Calculated properties

- orthorhombic iron monoaluminide (Imma), P = 4 GPa: TPSS (remark: doubtful: the cells may differ in a second way, such as a distortion that only some of them made, so their differences needn't come from the stated change) DOS near EF (about ±0.2 eV) 0.986 states/eV per atom, mean carrier speed at the Fermi energy 2.352 10⁵ m/s, electron spin polarization in an energy window around EF -30.10 %, maximum local spin moment 1.725 μB; vs measured: FeAl (Pm-3m) at ambient pressure: ordered moment 0 μB (for Fe)
- tetragonal calcium nickel nitride (P4₂/mmc): r²SCAN DOS near EF (about ±0.2 eV) 0.448 states/eV per atom, orientationally averaged unscreened plasma frequency 4.053 eV, basal-plane Drude plasma energy ħω_p 4.931 eV, directionally averaged resistivity–mean free path product 14.00 10⁻¹⁶ Ω m², product of resistivity and electron mean free path in the ab plane 9.464 10⁻¹⁶ Ω m²
- wurtzite beryllium selenide (P6₃mc): HSE06+BSE n at 589 nm including e–h interaction 2.579
- cubic Fr₂AgAsCl₆ (Fm-3m): PET-MAD-S 1.6+D3(BJ) (machine-learned potential) shear modulus (VRH average) 17.52 GPa, Young's modulus (Voigt–Reuss–Hill average) 45.29 GPa, C11 65.87 GPa, C12 21.65 GPa, C44 14.99 GPa, polycrystalline Poisson's ratio ν (Hill average) 0.293
- alpha-platinum dioxide (P6₃mc): rev-vdW-DF2 (remark: without LO-TO splitting) highest phonon wavenumber at q = 0 (without LO–TO splitting) 577 1/cm; vs measured: PtO2 (α, P-3m1): highest zone-centre phonon 560 cm⁻¹ (Eg, highest of Raman-active modes only, Raman scattering)
- monoclinic SnTi₃S₈ (C2/m): r²SCAN+D3(BJ) (remark: without LO-TO splitting) highest phonon wavenumber at q = 0 (without LO–TO splitting) 397 1/cm
- rhombohedral ordered IrPTe₀.₇₅S₀.₂₅ (R3): HSE06 a-axis lattice constant 8.367 Å, cell length c 10.40 Å, density 10.33 g/cc, mean nearest-neighbour distance 2.378 Å, shortest Ir–neighbor distance in the first coordination shell 2.365 Å, maximum first-shell Ir–neighbour separation r_max 2.597 Å
- tetragonal FrCsAt₂ (P4/mmm), ε_biax = -1.6% in the (001) plane: PBEsol E_strained − E_unstrained 2.017 meV/atom, average in-plane normal stress (+ tensile, − compressive) -0.410 GPa
- tetragonal ZnCuTeF (P4/nmm): PET-MAD-S 1.6 (machine-learned potential) volume 16.4 A^3/atom
- monoclinic ordered Al₀.₂₅Ga₀.₇₅Se₀.₅S₀.₅ (Pm): PET-OMat-S+D3(BJ) (machine-learned potential) volume 23.0 A^3/atom
- tetragonal RbAg₂CuS₂ (I4/mmm): WC calculated band-gap energy 0.20 eV
- MgSnO3 (P21/m), on the lattice of MgGeO3: mTASK calculated smallest valence-to-conduction band gap at the same k-point 3.344 eV
- orthorhombic Ag₂ZnGeS₂Se₂ (Fmm2): r²SCAN volume 23.1 A^3/atom
- monoclinic InAl₂NSb₂ (Cm): r²SCAN-L DOS near EF (about ±0.2 eV) 0.265 states/eV per atom
- rhombohedral Cs₃SbTe₃ (R3m): r²SCAN ΔEf -0.96 eV/atom
- 2H-SiC (P63mc), -1.2% uniaxial strain along [1-100]: rSCAN volume 10.2 A^3/atom; vs measured: unstrained SiC (P63mc): volume 10.34 Å³/atom (diffraction)